{"compound": "C11b niobium disilicide", "method": "r2SCAN", "calculated energy band gap [eV]": 0.00, "experiment": "NbSi2 (phase not stated): band gap = 0 eV (metallic, no gap)"}
{"compound": "GaCdAgSe3", "space_group": "C222_1", "method": "HSE06", "calculated energy band gap [eV]": 1.35}
{"compound": "K2SiN2", "space_group": "Ibam", "method": "HSE06", "calculated energy band gap [eV]": 3.05}
{"compound": "rhodium monoarsenide (RhAs)", "space_group": "F-43m", "method": "r2SCAN+rVV10", "calculated energy band gap [eV]": 0.00, "experiment": "RhAs (B31, Pnma): band gap = 0 eV (a metal, no gap)"}
{"compound": "ε-titanium(II) oxide", "method": "PBE", "calculated energy band gap [eV]": 0.00}
{"compound": "Cu2Tl2SiSe4", "space_group": "Ibam", "method": "r2SCAN+rVV10", "calculated energy band gap [eV]": 0.61}
{"compound": "PbSe", "space_group": "I4/m", "method": "r2SCAN+rVV10", "calculated energy band gap [eV]": 1.29, "experiment": "PbSe (phase not stated): band gap = 0.26 eV (298 K, direct, at L, optical absorption)"}
{"compound": "YGeTaO6", "space_group": "P312", "method": "PBE", "calculated energy band gap [eV]": 3.32}
{"compound": "Re3B", "space_group": "Cmcm", "method": "PBE", "calculated energy band gap [eV]": 0.00, "experiment": "band gap = 0 eV (a metal, no gap)"}
{"compound": "ZrCaLi2F8", "space_group": "I-4", "method": "HSE06", "calculated energy band gap [eV]": 8.61}
{"compound": "LuSCl", "space_group": "Pmmn", "method": "GW (G0W0@r2SCAN)", "calculated energy band gap [eV]": 4.66}
{"compound": "Pb3PF11", "space_group": "Amm2", "method": "HSE06", "calculated energy band gap [eV]": 6.36}
{"compound": "NaBaTa2O6", "space_group": "P4/mmm", "method": "r2SCAN", "calculated energy band gap [eV]": 0.00}
{"compound": "LaICl2", "space_group": "Cmcm", "method": "r2SCAN", "calculated energy band gap [eV]": 2.89}
{"compound": "Al2Yb3O5F2", "space_group": "I4/mmm", "method": "HSE06", "calculated energy band gap [eV]": 2.09}
{"compound": "HgAs2", "space_group": "I4122", "method": "HSE06", "calculated energy band gap [eV]": 0.00}
{"compound": "Rb3Au7", "space_group": "Cmmm", "method": "HSEsol", "calculated energy band gap [eV]": 0.00}
{"compound": "AlMnCaSrO5", "space_group": "Cm", "method": "r2SCAN+U+rVV10", "calculated energy band gap [eV]": 1.44}
{"compound": "Au4TlI5", "space_group": "P-42_1m", "method": "HSE06", "calculated energy band gap [eV]": 1.74}
{"compound": "Fe3O6H", "space_group": "Cmc2_1", "method": "r2SCAN+U", "calculated energy band gap [eV]": 0.00}
{"compound": "Be2Pd", "space_group": "Pnma", "method": "r2SCAN", "calculated energy band gap [eV]": 0.00}
{"compound": "Cu3O2H2F4", "space_group": "P2_1/c", "method": "r2SCAN", "calculated energy band gap [eV]": 1.42}
{"compound": "antimony selenide iodide (SbSeI)", "space_group": "I4_1md", "method": "HSE06", "calculated energy band gap [eV]": 1.80, "experiment": "SbSeI (SbSI type, Pnma): band gap = 1.61 eV"}
{"compound": "Na4VO4", "space_group": "P-1", "method": "r2SCAN", "calculated energy band gap [eV]": 0.58}
{"compound": "CaCO3", "space_group": "R32", "method": "HSE06", "calculated energy band gap [eV]": 7.07}
{"compound": "MgB2C2", "space_group": "Pmma", "method": "r2SCAN", "calculated energy band gap [eV]": 0.98}
{"compound": "LiPO3", "space_group": "C2221", "method": "DD-RSH-CAM", "calculated energy band gap [eV]": 11.27}
{"compound": "Zn8ClO49N15", "space_group": "R3", "method": "HSE06", "calculated energy band gap [eV]": 4.37}
{"compound": "Mg3SiS4Br2", "space_group": "Pnma", "method": "HSE06", "calculated energy band gap [eV]": 4.65}
{"compound": "Bi2Ag3NaO6", "space_group": "P-6c2", "method": "DD-r2SCANH with spin-orbit coupling", "calculated energy band gap [eV]": 2.15}
{"compound": "CsHIF7", "space_group": "Amm2", "method": "PBE", "calculated energy band gap [eV]": 4.23}
{"compound": "Sn3InLiK4", "space_group": "Cc", "method": "PBE", "calculated energy band gap [eV]": 0.52}